First-principles data

LaCuPb (space group P63mc, #186)
functional: HSE12
electronic density of states near the Fermi level (within about 0.2 eV): 0.123 states/eV per atom

SnP (space group P-3m1)
functional: rev-vdW-DF2
crystal density: 4.889 g cm⁻³
avg. NN distance rNN: 2.586 Å
a: 4.014 Å
cell length c: 7.285 Å
mean bond length between the Sn site and its 4 nearest neighbours: 2.660 Å
measured: a = 4.392, c = 6.04 Å (hexagonal); SnP (hexagonal): density = 4.98 g/cm³ (298 K)

PbGe2SSe2 (space group P3m1, #156)
functional: HSE06 hybrid DFT
theoretical Eg (direct): 0.340 eV

Fe3Ge (space group Pm-3m), +2% uniaxial strain along [001]
functional: GGA-PBEsol
cell volume per atom: 12 Å^3/atom
measured: unstrained Fe3Ge (P63/mmc): volume = 12.21 Å³/atom (diffraction)

LiCdI3 (space group C2/m, #12)
functional: r²SCAN+D3(BJ)
formation energy: -1.2 eV/atom

LiIn3P2Te2 (space group P-4m2, #115)
functional: GGA-PBEsol
formation energy: -0.4 eV/atom

Nb4Ga2BC (space group P312, #149)
functional: MS0
electronic density of states near the Fermi level (within about 0.4 eV): 0.357 states/eV per atom

SnGeSi4N8 (space group Pm, #6), uniaxial strain ε = +0.5% along [100]
functional: GGA-PBEsol
remark: doubtful
direction-averaged hole mass mh (harmonic mean): 1.426 m0

HfZrS4 (space group P-3m1, #164)
functional: HSE06+D3(BJ)
theoretical Eg (direct): 2.356 eV
direction-averaged hole mass mh (harmonic mean): 0.755 m0

RbPrS2 (space group R-3m, #166), (0001)-plane biaxial strain: +1.5%
functional: PBEsol+U+SOC
theoretical Eg: 2.3 eV

zinc monoxide (ZnO) (space group R3m, #160)
functional: r2SCAN meta-GGA
cell volume per atom: 12 Å^3/atom
measured: ZnO (P63mc): volume = 11.90 Å³/atom (298 K, diffraction)

Ru4Al5Ge (space group Cmmm, #65)
functional: r2SCAN meta-GGA
a: 4.341 Å
b-axis length: 14.32 Å
cell length c: 4.349 Å
crystal density: 7.517 g cm⁻³
avg. NN distance rNN: 2.546 Å

NbCo2Ag (space group Fm-3m, #225)
functional: AM05
electronic density of states near the Fermi level (within about 0.4 eV): 0.769 states/eV per atom

TiPt2Al (space group P4/mmm, #123)
functional: GGA-PBEsol
bulk modulus K: 212 GPa

C10HgMn2O10 (space group P-1, #2)
functional: HSE06 hybrid DFT
theoretical Eg: 3.8 eV

VPdSi (space group Pnma)
functional: GGA-PBEsol
electronic density of states near the Fermi level (within about 0.4 eV): 0.853 states/eV per atom
spin polarization near the Fermi level: 17.87 %
largest local spin magnetic moment μ_spin: 0.454 μB

LuPt7 (space group Fm-3m, #225)
functional: PET-OMAD-S (machine-learned potential)
lowest Γ-point phonon frequency excluding acoustic modes (imaginary reported as negative): 82.74 1/cm

CsNa2As (space group Fm-3m)
functional: HSEsol
cell volume per atom: 28 Å^3/atom

CuScS2 (space group P-4m2, #115)
functional: vdW-DF2
cell volume per atom: 23 Å^3/atom
measured: CuScS2 (P3m1): volume = 18.40 Å³/atom (diffraction)

AlGaN2 (space group P3m1), +2.4% uniaxial strain along [0001], other dimensions held
functional: SCAN
direction-averaged hole mass mh (harmonic mean): 0.576 m0
elastic strain energy: 7.884 meV atom⁻¹
σ (uniaxial, tension positive): 9.857 GPa

Y5O (space group R-3m, #166)
functional: DFT-LDA
remark: doubtful: it includes the strain energy of another functional's geometry
formation energy: -1.0 eV/atom

Nb2MoWPt2Al10 (space group Fmm2, #42), external pressure of 10 GPa
functional: GGA-PBEsol
cell volume per atom: 14 Å^3/atom

Mg3Cu4Al (space group I4/mmm, #139)
functional: HSE06 hybrid DFT
electronic density of states near the Fermi level (within about 0.2 eV): 0.200 states/eV per atom

CaAgTe2 (space group P4/mmm, #123)
functional: SG4
formation energy: -0.7 eV/atom